SrSmCoO4 (space group I4mm) | HSE06 with independent particles | Abbe number from the HSE06 band structure: 17.3 | ion-clamped IPA dielectric constant computed on HSE06 bands: 4.51 | α_HSE06(193 nm): 30.03 per μm
Cu8Al (space group I4/mmm), (211)-oriented surface | r²SCAN | electron work function: 4.47 eV
Lu2O2(O2) (space group C2/m) | Slack's formula on r²SCAN's elastic constants | phonon thermal conductivity at room temperature (Slack model): 10.6 W/m·K
Ge2Se3 (space group P-31m) | optB86b-vdW | computed band-gap energy: 0.49 eV; vs measured: Ge2Se3 (amorphous): optical gap 1.8 eV
molybdenum sulfide selenide (space group P-3m1) | perturbation theory (r²SCAN) | AMSET input high-frequency relative permittivity: 12.3
La2CoGaO6 (space group R-3) | r²SCAN+rVV10 | bulk modulus K: 202 GPa
NiGeF6 (space group R-3) | r²SCAN | αV/3 at room temperature (r2SCAN, full QHA): 22.8 ppm/°C | fraction of the positive contribution to thermal expansion canceled by modes with negative Grüneisen parameters at room temperature (r2SCAN): 0.00 % | lowest linear thermal expansion coefficient in any direction at room temperature (r2SCAN): 4.3 ppm/°C | maximum directional CTE α_max (r2SCAN, 300 K): 28.1 ppm/°C
Er3TlS (space group Pnma), (203)-oriented surface | r²SCAN | surface energy γ: 1.13 J m⁻²
NdTb (space group P-6m2) | r²SCAN (remark: 4f moments left out) | net spin moment: 0.00 μ_B/atom
Cu2HgSiSeS3 (space group Cm), temperature: 300 | HSE | κph at room temperature along the most thermally conductive direction, from the BTE at the HSE06 level: 2.01 W/m·K | average isotopically pure lattice thermal conductivity at room temperature (BTE, HSE06): 1.68 W/m·K | fraction of the scattering of heat-carrying phonons arising from four-phonon (4ph) processes in an HSE06 Boltzmann transport calculation at room temperature: 23.5 % | phonon mean free path at which the normalized cumulative κL reaches 0.5 (BTE with HSE06, T = 300 K): 81.9 nm | 300 K lattice thermal conductivity (LTC) along a from the Peierls–Boltzmann equation using HSE06: 2.01 W/m·K | lattice contribution to the thermal conductivity along b at room temperature (Boltzmann transport, HSE06 hybrid functional): 1.94 W/m·K
Co2VGe (space group Fm-3m) | r²SCAN | mean atomic volume: 11.7 A^3/atom
Li4MnGeO6 (space group C2), temperature: 300 | Boltzmann equation in the hybrid HSE06 | mean relative phonon linewidth at room temperature (HSE06): 3.3 % | relative coherence contribution to the lattice thermal conductivity at room temperature (BTE, HSE06): 9.67 %
ScCuSi (space group Pnma) | r²SCAN | shear modulus of elasticity: 68 GPa | elastic modulus: 173 GPa
ludwigite-type Ni2FeO2(BO3) | r²SCAN+U | mean atomic volume: 9.4 A^3/atom; vs measured: volume 9.38 Å³/atom (diffraction)
PbLu2Se4 (space group Pnma) | HSE | computed band-gap energy: 2.37 eV
Ni6AlSi (space group P4/mmm) | r²SCAN | max. atomic moment: 0.27 μ_B | saturation magnetisation μ_0M_s: 0.17 T | magnitude of the spin polarization at the Fermi level: 72 % | energy of the lowest non-ferromagnetic order relative to the ferromagnetic state: 12 meV per magnetic atom
ZnTiNb2O8 (space group C2/c), temperature: 300, grain: 20 | HSE | κL,c (300 K, BTE, HSE06): 4.63 W/m·K
Sc3SiSe2 (space group C2/c) | r²SCAN | net spin moment: 0.00 μ_B/atom
geikielite (magnesium titanate) (space group R-3), temperature: 300 | Boltzmann equation in the hybrid HSE06 | HSE06-BTE ⟨κl⟩ at room temperature: 11.13 W/m·K | min. principal κL (300 K, BTE, HSE06): 10.48 W/m·K | κph anisotropy ratio (max/min, 300 K, HSE06-BTE): 1.09 | average fractional linewidth Γ/ω at room temperature from the HSE06 phonon BTE: 1.92 % | relative coherence contribution to the lattice thermal conductivity at room temperature (BTE, HSE06): 5.21 %; vs measured: thermal conductivity 6.7 W/(m K) (ceramic, 298 K, 1.7% porosity)
Zr8O3N2 (space group C2/m), (001)-oriented surface | r²SCAN | surface energy γ: 1.78 J m⁻²
Na3MgHP2O8 (space group P-1) | r²SCAN+rVV10 | mean atomic volume: 10.7 A^3/atom; vs measured: volume 10.91 Å³/atom (293 K, diffraction)
ScZr2N3 (space group P-3m1) | r²SCAN | D_calc: 6.30 g/cm3 | signed distance to the hull of all other phases (positive above): 12 meV/atom | cohesion energy: 7.00 eV/atom | DOS at EF: 0.26 per eV per atom
Th5CoSb3 (space group P63/mcm), (21-30) surface | r²SCAN+rVV10 | electron work function: 3.66 eV
Ag3Bi7S12 (space group C2/m) | r²SCAN+rVV10 | mean atomic volume: 23.9 A^3/atom